Task: estimate the linear response in r²SCAN result for TiNb2 (space group #11).
Answer: electron-phonon coupling λ 1.21

Task: estimate the r²SCAN+rVV10 result for Re2B3 (space group #166).
Answer: magnetic moment 0.00 μB per atom

Q: What does r2SCAN meta-GGA give for Ga4OSe4 (space group #10)?
A: The shear modulus is 12 GPa and the Young's modulus is 30 GPa.

Task: estimate the HSE06, with r²SCAN's spin-orbit correction result for Bi2ThO4F2 (space group #15) (wavelength: 248, thickness: 2000, diameter: 80, bias: 5, gap: HSE06, bands: semilocal).
Answer: calculated band gap in the photodiode 3.95 eV

Q: What does r2SCAN meta-GGA give for YAlTe2Cl2 (space group #13)?
A: The formation energy is -1.62 eV per atom.

Task: estimate the r²SCAN+U result for Y3Ga3Cr2O12 (space group #230).
Answer: calculated least direct gap 3.54 eV

Q: What does r²SCAN+rVV10 give for Bi3Po2Te2 (0001) (space group #166)?
A: The work function is 4.50 eV.

Q: What does r²SCAN, at 300 K with vibrations give for MnCoB2 (space group #31)?
A: The volume at 300 K with vibrations by r2SCAN is 8.12 Å³ per atom.

Task: estimate the r2SCAN meta-GGA result for LiDy6VO12 (space group Cm).
Answer: density 7.64 g/cm³

Task: estimate the r²SCAN+rVV10 result for PH2F3 (space group Imm2).
Answer: formation energy -1.71 eV per atom

Task: estimate the r²SCAN+rVV10 result for InSn2Cl5 (100) (space group #140).
Answer: surface energy 0.25 J/m²

Q: What does r2SCAN meta-GGA give for Zr2Nb2Zn (space group #166)?
A: The density is 7.42 g/cm³, the energy above competing phases is 151 meV/atom, the cohesive energy is 5.10 eV/atom and the states at Fermi level is 0.72 per eV per atom.

Q: What does r²SCAN, from the optical spectrum give for YGeI (space group #164)?
A: The plasma energy of the free electrons is 3.25 eV.

Q: What does r2SCAN meta-GGA give for YAu8Al4 (space group #139)?
A: The magnetic moment is 0.00 μB per atom.

Task: estimate the r²SCAN+U result for Lu2Mo2O7 (space group I41/a).
Answer: shear modulus 93 GPa and Young's modulus 241 GPa

Task: estimate the r2SCAN meta-GGA result for IrZnAs (space group C2/m).
Answer: bulk modulus 147 GPa

Q: What does r²SCAN+D4 give for VO2 (space group #129)?
A: The magnetic moment is 0.00 μB per atom.

Task: estimate the r²SCAN+rVV10 result for Cs8AuTl6In5 (space group #15).
Answer: formation energy -0.27 eV per atom

Task: estimate the r2SCAN meta-GGA result for Th4C3As (space group #166).
Answer: formation energy -0.72 eV per atom

Q: What does HSE06 hybrid DFT give for Sr3As4 (space group Fdd2)?
A: The calculated least direct gap is 1.45 eV, the density is 4.64 g/cm³ and the energy above competing phases is -5 meV/atom.

Q: What does r²SCAN+U give for Na10Cu5Ti4GeO20 (space group #12)?
A: The lowest optical vibration at Γ is 110 cm⁻¹.

Task: estimate the r²SCAN, from the optical spectrum result for Ca2Al3Zr14N19 (space group #156).
Answer: plasma energy of the free electrons 1.60 eV

Q: What does r²SCAN+rVV10 give for Ge(SeO3)2 (space group #147)?
A: The calculated band gap is 3.30 eV.
As measured, Ge(SeO3)2 (P21/c) has a band gap of 5.27 eV (powder, optical diffuse reflectance).

Task: estimate the r2SCAN meta-GGA result for AgCrS2 (11-20) (space group #160).
Answer: surface energy 0.76 J/m²